Simulation summary

B2 TiRu, +2.4% strain along [110], no Poisson relaxation by PW91 (remark: without LO-TO splitting) → top zone-centre optical mode 207 cm^-1
GeSSe (P3m1) by PBE+D3(BJ) → enthalpy of formation -0.23 eV/atom
AlBN2 (P-4m2), +1% biaxial strain in the (110) plane by DFT-PBEsol → lowest optical phonon frequency at Γ (imaginary shown as negative) 416.2 cm^-1, ε∞ (isotropic average) 4.889, isotropically averaged refractive index n(λ → ∞) 2.211
wurtzite indium antimonide by DFT-PBE (remark: doubtful) → elastic constant C44 15.42 GPa, Poisson's ratio (Hill) 0.283, Vickers hardness predicted by an empirical model 2.798 GPa, isotropic aggregate VP 3.392 km s⁻¹, polycrystalline transverse sound velocity 1.867 km s⁻¹, θD from elastic constants 186.0 K [measured: InSb (F-43m): Knoop hardness = 2.2 GPa, longitudinal speed of sound = 3.7 km/s, transverse speed of sound = 1.91 km/s (293 K), Debye temperature = 202 K; InSb (sphalerite, F-43m): Poisson's ratio = 0.27]
rock-salt TiN (Fm-3m), +2% biaxial strain in the (001) plane by MEAM (force field) (remark: without LO-TO splitting) → top zone-centre optical mode 519 cm^-1
A15 V3Ni by DFT-PBEsol → cell volume per atom 12.2 A^3/atom
ZrTiO4 (P-4m2) by GW (G0W0@LDA) → calculated Eg 3.86 eV [measured: ZrTiO4 (alloy, Pbcn): band gap = 3.65 eV (diffuse reflectance at room temperature)]
Pb2ZnF6 (I4/mmm) by r2SCAN+rVV10 → harmonic mean of the directional hole effective masses 1.163 m0
CuInF4 (C2/m), -1.6% (001) biaxial strain by DFT-PBEsol → cell volume per atom 13.8 A^3/atom
Bi2Te2Se, ultrathin sheet, both in-plane lattice constants changed by -0.8% by DFT-PBEsol → electron affinity 4.46 eV
Zr2NSe (P4/mmm) by DFT-PBEsol → N(E) within ~0.2 eV of EF 0.607 states/eV per atom, mean Fermi speed 7.114 10⁵ m/s
ordered Si0.375Ge0.625 (Pm) by DFT-HSE06 → calculated Eg 0.95 eV
ordered GaP0.4As0.4Sb0.2 (I-4m2), +3.6% equibiaxial strain in (001), other strain components zero by PET-OMAD-S (machine-learned potential) → strain energy per atom 24.98 meV per atom, direction-averaged in-plane stress σip (positive for tension) 4.534 GPa
Ru3Ir (Pmm2) by DFT-r2SCAN (remark: doubtful: it includes the strain energy of another functional's geometry) → enthalpy of formation -0.04 eV/atom
ordered In0.5Ga0.5Sb (Pmmn), at 8 GPa by DFT-PBEsol → N(E) within ~0.2 eV of EF 0.408 states/eV per atom
K3TeF (Pm-3m), -1.2% (001) biaxial strain by DFT-PBEsol → calculated lowest direct bandgap 2.494 eV